Calculated properties

We ran MN12-L on Zn2PdLa [No. 160] and found that its calculated band-gap energy is 0.00 eV.
We ran r²SCAN on Zn2Au3Sr [No. 191] and found that its D(E) averaged from about 0.2 eV below to about 0.2 eV above EF is 0.365 states/eV per atom, its unscreened plasma energy averaged over polarisation directions is 6.874 eV, its intraband plasma frequency ωp (E ∥ ab) is 5.544 eV, its intraband plasma frequency ωp (E ∥ c) is 8.960 eV, its bulk resistivity × MFP, directional mean is 11.47 10⁻¹⁶ Ω m² and its ρλ figure of merit for basal-plane transport is 16.09 10⁻¹⁶ Ω m².
When ordered MgS0.5Te0.5 [No. 156] (+0.75% biaxial strain in the (0001) plane) is calculated with PBEsol, the E_strain is 0.658 meV/atom and the average in-plane stress (σxx + σyy)/2 (tensile > 0) is 0.511 GPa.
When Cu4CaAs2 [No. 166] is calculated with r²SCAN (remark: without LO-TO splitting), the highest-frequency Γ mode without LO–TO splitting is 211 cm⁻¹.
We ran r²SCAN on ordered Ba0.5Sr0.5MgSi0.75Ge0.25 [No. 107] (remark: without LO-TO splitting) and found that its highest-frequency Γ mode without LO–TO splitting is 293 cm⁻¹.
When ordered MnIn0.5Ga0.5 [No. 123] is calculated with PET-OMat-S (machine-learned potential) (remark: without LO-TO splitting), the highest-frequency Γ mode without LO–TO splitting is 227 cm⁻¹.
We ran r²SCAN on Pt2MnMg [No. 47] (+2.25% uniaxial strain along [110], other dimensions held) and found that its mean distance to the closest neighbouring atom is 2.739 angstrom, its min. Mg–1NN distance is 2.739 angstrom and its maximum first-shell bond length around magnesium is 3.003 angstrom.
We ran LDA on ordered ZrTaSi0.5Ge0.5 [No. 74] (-1% biaxial strain in the (001) plane) and found that its D(E) averaged from about 0.4 eV below to about 0.4 eV above EF is 0.411 states/eV per atom.
We ran rVV10 on SnSr2I6 [No. 12] (-1.5% biaxial strain in the (001) plane) and found that its minimum optical phonon frequency ω_min at the Γ point (imaginary modes negative) is 20.08 cm⁻¹.
We ran rVV10 on VPt2S5Se [P3m1] and found that its minimum optical phonon frequency ω_min at the Γ point (imaginary modes negative) is 28.48 cm⁻¹.
When VSe2 [P63mc] (on the lattice of VS2) is calculated with HSE06+D3(BJ), the calculated band-gap energy is 0.00 eV.
We ran HSEsol on SnNi [No. 194] (remark: without LO-TO splitting) and found that its highest-frequency Γ mode without LO–TO splitting is 275 cm⁻¹.
When Al3Ga2As5 [Imm2] is calculated with r²SCAN, the lattice parameter along the a axis is 4.016 angstrom, the b is 20.07 angstrom, the lattice parameter c is 5.668 angstrom, the mass per unit volume is 4.326 g/cc, the mean distance to the closest neighbouring atom is 2.456 angstrom and the average distance from Al to its 4 nearest neighbors is 2.456 angstrom.
We ran PET-OMat-S (machine-learned potential) on B33 PtHf and found that its ΔEf is -1.15 eV/atom. As measured, it has a formation enthalpy of -226 kJ/mol (experimental value quoted from Gachon et al.).
When CaNi2AgZn2 [P-3m1] is calculated with AM05, the volume is 16.2 Å³/atom.
When CuTa [No. 187] is calculated with PBEsol, the ΔEf is 0.26 eV/atom.